crystal & symmetry & case & method & remark & highest zone-center phonon frequency [cm-1] & experimental value \\
\hline
tetragonal rutile O$_{2}$Sn & - & - & PBE+SOC & without LO-TO splitting & 707 & highest zone-centre phonon 781 cm⁻¹ (Raman) \\
HfSTe & - & two-dimensional structure, -1.2% biaxial strain in its plane & PBE & without LO-TO splitting & 292 & - \\
HfSSe & - & sheet & PET-OMat-S (machine-learned potential) & without LO-TO splitting & 299 & - \\
BN & P$\bar{6}$m2 & -0.5% uniaxial strain along [11-20] & LDA & without LO-TO splitting & 1436 & unstrained BN (hexagonal, P63/mmc): highest zone-centre phonon 1370 cm⁻¹ (Lorentz oscillator parameters from literature infrared data) \\
Al$_{6}$BiSb$_{5}$ & P$\bar{4}$m2 & - & PBE & without LO-TO splitting & 324 & - \\
SeSn$_{3}$Te$_{2}$ & P$\bar{3}$m1 & - & PBE & without LO-TO splitting & 137 & - \\
GaIn$_{3}$Te$_{4}$ & I$\bar{4}$2m & - & PET-MAD-S 1.6 (machine-learned potential) & without LO-TO splitting & 207 & - \\
Sc2AlSb3 & P-6m2 & - & SevenNet-l3i5 (machine-learned potential) & without LO-TO splitting & 214 & - \\
tetradymite-type Sb$_{2}$SeTe$_{2}$ & R$\bar{3}$m & - & PBE+D3(BJ) & without LO-TO splitting & 180 & highest zone-centre phonon 168 cm⁻¹ (rhombohedral tetradymite-type, 300 K, polarised micro-Raman) \\
FeSTe & Pmn2$_{1}$ & +6.75% shear strain between [001] and [100] & PBE & without LO-TO splitting & 341 & - \\
h-MgO & - & - & rigid-ion Morse (force field) & without LO-TO splitting & 616 & MgO (rocksalt, Fm-3m): highest zone-centre phonon 396.5 cm⁻¹ (single crystal, 295 K, infrared reflectance) \\
LiSbSe$_{2}$ & - & two-dimensional structure & LDA & without LO-TO splitting & 291 & - \\
Ga$_{2}$SSe & P$\bar{6}$m2 & -0.5% biaxial strain in the (0001) plane & PBE+D3(BJ) & without LO-TO splitting & 344 & unstrained GaSe0.5S0.5 (alloy, layered hexagonal, P63/mmc): highest zone-centre phonon 340 cm⁻¹ (Raman spectroscopy) \\
calcite-type BO$_{3}$Sc & - & - & MACE-MPA-0 (machine-learned potential) & without LO-TO splitting & 1178 & - \\
Mg2YCAs & P4mm & - & PBEsol & doubtful: it relaxed to a cell whose proportions differ from the given one's by over 8%; without LO-TO splitting & 625 & - \\
ScTaO4 & Pnc2 & +0.8% uniaxial strain along [001] & MACE-MPA-0 (machine-learned potential) & without LO-TO splitting & 823 & - \\
F$_{2}$MoO$_{4}$Zr & Pmmm & - & PET-OMAD-S (machine-learned potential) & without LO-TO splitting & 897 & - \\
L21 InMnNi$_{2}$ & - & - & r2SCAN & without LO-TO splitting & 227 & - \\
β-GaS & P6$_{3}$/mmc & - & LDA & without LO-TO splitting & 369 & highest zone-centre phonon 360.7 cm⁻¹ (β, 298 K, A1g mode, Raman) \\
Mg2Pb & Fm-3m & on the lattice of Mg2Sn & r2SCAN & without LO-TO splitting & 226 & - \\
PbFCl-type BaClF & - & - & r2SCAN & without LO-TO splitting & 286 & - \\
LaCu2 & P6/mmm & - & PBE & without LO-TO splitting & 177 & - \\
SSe$_{3}$W$_{2}$ & - & two-dimensional structure & PBE & without LO-TO splitting & 385 & - \\
AsGa$_{2}$P & P3m1 & +1.6% biaxial strain in the (0001) plane & MACE-MPA-0+D3(BJ) (machine-learned potential) & without LO-TO splitting & 332 & - \\
CdPbSeTe & R3m & +1.6% uniaxial strain along [0001], other dimensions held & r2SCAN & without LO-TO splitting & 131 & - \\
CsCl-type AlRh & - & - & PET-MAD-S 1.6 (machine-learned potential) & without LO-TO splitting & 284 & - \\
fluorite-type CoSi$_{2}$ & Fm$\bar{3}$m & -3% uniaxial strain along [111], other dimensions held & PET-MAD-S 1.6 (machine-learned potential) & without LO-TO splitting & 341 & - \\
GaN$_{5}$Sc$_{2}$Y$_{2}$ & R3m & - & SevenNet-l3i5 (machine-learned potential) & without LO-TO splitting & 629 & - \\
Al$_{6}$GaN$_{8}$Y & Pm & - & PET-OMAD-S (machine-learned potential) & without LO-TO splitting & 810 & - \\
TaMoCo4Ni2 & Amm2 & - & EAM (force field) & without LO-TO splitting & 301 & - \\
hexagonal close-packed Ni & - & - & revPBE & without LO-TO splitting & 266 & - \\
F$_{3}$In & Pm$\bar{3}$m & on the lattice of ScF3 & PBE & without LO-TO splitting & 636 & - \\